Calculated properties

[DFT (PBEsol)] In4SiGeS2Te4 [Amm2], at 1 GPa: volume = 25.1 Å³/atom
[TPSS] HfAsBi [P4/nmm]: density of states within about 0.2 eV of the Fermi level = 0.230 states/eV per atom
[r2SCAN+D3(BJ)] CuSiO₃ (copper metasilicate) [Pmma] (remark: not the ground state): volume = 11.2 Å³/atom; vs experiment: CuSiO3 (R-3): volume 15.50 Å³/atom (diffraction)
[BLYP] CrInCaF₆ [P312], lattice fixed to that of CaInVF₆: net magnetic moment = 0.33 μB/atom
[PBEsol+SOC] WGe [P213]: density of states within about 0.2 eV of the Fermi level = 0.611 states/eV per atom
[DFT (PBEsol)] ordered Mg₀.₅Zn₀.₅Se [Pmc2₁]: formation energy = -0.93 eV/atom
[r2SCAN meta-GGA] NiAl₃ (nickel trialuminide) [C2/m], under uniaxial strain of -1% in the [100] direction (remark: without LO-TO splitting): highest zone-center phonon frequency = 410 cm-1
[DFT (PBEsol)] NaAlS2 [I-42d], on the lattice of AgAlS2: static dielectric constant = 6.1
[MS2] PtTa₃Hf₂ [R-3m]: density of states within about 0.2 eV of the Fermi level = 0.707 states/eV per atom
[LDA (VWN)] InNb₃ [Pm-3n], -1% biaxial strain parallel to (110): density of states within about 0.2 eV of the Fermi level = 1.503 states/eV per atom
[PET-OMat-S (machine-learned potential)] Al₃Ga₅Sb₄As₄ [Amm2], +3% strain along the [100] axis, no transverse cell relaxation: lowest optical phonon at the zone centre (negative if imaginary) = 51.14 cm⁻¹
[GFN1-xTB (tight binding)] Ga4P2AsSb [P3m1], -2% uniaxial strain along [1-100]: energy relative to the unstrained cell = 2.436 meV/atom, uniaxial stress, positive in tension = -1.659 GPa
[PET-OMat-S (machine-learned potential)] Ga₇P₃As₂Sb₂ [R3m], strained +1.2% in shear between [11-20] and [0001]: energy relative to the unstrained cell = 0.362 meV/atom, shear stress = 0.395 GPa
[r2SCAN meta-GGA] Cu₄IrTa [F-43m]: lowest optical phonon at the zone centre (negative if imaginary) = 99.07 cm⁻¹
[r2SCAN meta-GGA] Zn₂CdMgTeSe₃ [Cm]: mean electronic relative permittivity = 6.121, long-wavelength refractive index (mean over directions) = 2.474
[DFT-LDA] CuNiLa₂ [Amm2]: formation energy = -0.19 eV/atom
[DFT-LDA] AuLaGe [P-6m2] (remark: doubtful: it includes the strain energy of another functional's geometry): formation energy = -0.85 eV/atom
[r2SCAN meta-GGA] AgLa₅ [P4/mmm], +3% biaxial strain parallel to (110): volume = 34.5 Å³/atom
[DD-r2SCANH] InKSe₂ [P-3m1]: calculated smallest direct gap = 2.720 eV; vs experiment: InKSe2 (C2/c): band gap 2.71 eV (film, UV/visible spectroscopy)
[DFT (PBEsol)] hexagonal dinickel phosphide: calculated band gap = 0.00 eV; vs experiment: band gap 0 eV (metallic, no gap)
[HSE06+D3(BJ)] Pt3SeS3Te2 [P3m1], +2.4% biaxial strain in the (0001) plane: volume = 19.1 Å³/atom
[PET-OMat-S+D3(BJ) (machine-learned potential)] Sr₂BaLi₃P₃ [R32]: formation energy = -0.95 eV/atom
[r2SCAN meta-GGA] cubic Sr2Si [Fm-3m]: shear modulus (Hill average) = 19.70 GPa, Young's modulus (Hill average) = 48.79 GPa, elastic constant C11 = 70.28 GPa, elastic constant C12 = 11.42 GPa, elastic constant C44 = 14.98 GPa
[HISS+SOC] Bi₂Te₃ (bismuth telluride) [R-3c]: calculated band gap = 0.41 eV; vs experiment: Bi2Te3 (tetradymite-type, R-3m): band gap 0.13 eV (300 K)